DFT results

## WMoS2Te2 in Cm, sheet, 3 layers
LDA results
calculated band gap: 0.00 eV

## intermetallic InSn, (010)-oriented film, thickness ≈ 10 Å, indexed as {110} in the underlying cubic cell, Al substituted for the outermost In
WC results
calculated band gap: 0.00 eV

## hexagonal yttrium manganese tin germanide (YMn₆Sn₅Ge) in P-6m2, #187
PBEsol results
calculated band gap: 0.00 eV

## trigonal SnGe₂Se₂Te in P3m1, #156, (11-20) face, d_slab = 4.1 Å
HSEsol results
calculated band gap: 1.53 eV

## ZnSiAsSb, (11-20) film, about 8 Å thick (on the ordered crystal's own axes), with Bi for the outermost As
PBEsol results
remark: doubtful: the gap is so narrow that the bands may be crossed or inverted
calculated band gap: 0.13 eV

## tetragonal B₂AsN in P-4m2, #115
PBEsol results
calculated band gap: 0.00 eV

## vacancy-ordered double perovskite rubidium hexachlorotellurate(IV)
LAK results
calculated band gap: 2.86 eV
experimental value: optical gap = 2.38 eV (300 K, diffuse reflectance)

## monoclinic silver tin phosphide (Ag₃SnP₇) in P2₁/m, #11
HSE06@PBE results
calculated band gap: 1.06 eV